{"formula": "Mg(OH)2", "sg": "Pmn2_1, No. 31", "xc": "DFT (r2SCAN)", "volume [A^3/atom]": 7.7, "expt.": "Mg(OH)2 (P-3m1): volume 8.15 Å³/atom (diffraction)"}
{"formula": "KCoO3", "sg": "P63/mmc", "xc": "DFT (r2SCAN)", "volume [A^3/atom]": 13.4}
{"formula": "RbAuI2", "sg": "P4/mbm", "xc": "hybrid DFT (HSE06)", "volume [A^3/atom]": 45.8}
{"formula": "Fr9Mn2O2F9", "sg": "I4/mmm, No. 139", "xc": "r²SCAN+U", "volume [A^3/atom]": 25.4}
{"formula": "U3Ni3Bi4", "sg": "I-43d", "xc": "DFT-PBEsol", "volume [A^3/atom]": 21.2}
{"formula": "Co4N", "sg": "Cmcm, No. 63", "xc": "DFT-PBE", "volume [A^3/atom]": 10.0}
{"formula": "Cr2B", "sg": "P6222", "xc": "DFT-PBE", "volume [A^3/atom]": 9.4, "expt.": "Cr2B (I4/mcm): volume 9.67 Å³/atom (diffraction)"}
{"formula": "MnS2", "sg": "Pnnm, No. 58", "xc": "DFT-PBE", "volume [A^3/atom]": 14.2, "expt.": "MnS2 (Pa-3): volume 18.76 Å³/atom (diffraction)"}
{"formula": "Li3PS4", "sg": "I-42m", "xc": "DFT (r2SCAN)", "volume [A^3/atom]": 19.5}
{"formula": "Fe2CrVO6", "sg": "R-3, No. 148", "xc": "DFT (r2SCAN)", "volume [A^3/atom]": 9.9}
{"formula": "Mn2V4O13", "sg": "C2, No. 5", "xc": "r²SCAN+U", "volume [A^3/atom]": 21.5}
{"formula": "SBr4", "sg": "P213", "xc": "r²SCAN+rVV10", "volume [A^3/atom]": 32.6}
{"formula": "MgAl2S4", "sg": "I-4, No. 82", "xc": "DFT (r2SCAN)", "volume [A^3/atom]": 22.2, "expt.": "MgAl2S4 (Pnma): volume 19.10 Å³/atom (diffraction)"}
{"formula": "Ba4As2O", "sg": "Cmce, No. 64", "xc": "r²SCANh", "volume [A^3/atom]": 33.0}
{"formula": "CrOs2Be", "sg": "Fm-3m, No. 225", "xc": "DFT (r2SCAN)", "volume [A^3/atom]": 12.0}
{"formula": "NbRe2", "sg": "I4/mmm, No. 139", "xc": "DFT (r2SCAN)", "volume [A^3/atom]": 15.8}
{"formula": "Rb2ReI6", "sg": "Fm-3m", "xc": "r²SCAN+rVV10", "volume [A^3/atom]": 39.7}
{"formula": "TlMoF6", "sg": "C2/m, No. 12", "xc": "r²SCAN+U", "volume [A^3/atom]": 16.6}
{"formula": "B2 AuZn", "sg": "Pm-3m, No. 221", "xc": "DFT (r2SCAN)", "volume [A^3/atom]": 15.6, "expt.": "volume 16.23 Å³/atom (diffraction)"}
{"formula": "Ca3In2As4", "sg": "Pnnm, No. 58", "xc": "DFT (r2SCAN)", "volume [A^3/atom]": 25.9}
{"formula": "breithauptite (NiSb)", "sg": "P6_3/mmc, No. 194", "xc": "DFT-PBE", "volume [A^3/atom]": 17.6, "expt.": "volume 17.28 Å³/atom (diffraction)"}
{"formula": "WB4", "sg": "P6_3/mmc, No. 194", "case": "spin polarisation off", "xc": "DFT (r2SCAN)", "volume [A^3/atom]": 8.3}
{"formula": "TlAlF4", "sg": "P4/mmm", "xc": "DFT (r2SCAN)", "volume [A^3/atom]": 14.0, "expt.": "volume 14.36 Å³/atom (diffraction)"}
{"formula": "Li2Co2(PO4)(P2O7)", "sg": "P1", "xc": "DFT (r2SCAN)", "volume [A^3/atom]": 12.3}